Measurements on LiAlSi2O6 (C2/c) find a volume of 9.71 Å³/atom (293 K, diffraction).
Task: estimate the r²SCAN result for LiAlSi2O6 in Ibam.
Answer: mean atomic volume 13 Å^3/atom

Task: estimate the r²SCAN result for Sc6Ta3N7 in P-3m1 (no spin).
Answer: mean atomic volume 12 Å^3/atom

Q: What does GGA-PBE give for RuIr2B2 in R3m?
A: The mean atomic volume is 11 Å^3/atom.

Q: What does GGA-PBE give for SrCa2FeTe4Cl in I4/mcm?
A: The mean atomic volume is 30 Å^3/atom.

Q: What does r²SCAN give for Cu2ZnSiTe4 in P-42c?
A: The mean atomic volume is 27 Å^3/atom.

Task: estimate the r2SCAN+rVV10 result for 1T-TiSeS.
Answer: mean atomic volume 21 Å^3/atom

Q: What does r2SCANh give for NaLa2TaO6 in R-3?
A: The mean atomic volume is 14 Å^3/atom.

Q: What does HSE give for RbCrH2O in Ama2?
A: The mean atomic volume is 15 Å^3/atom.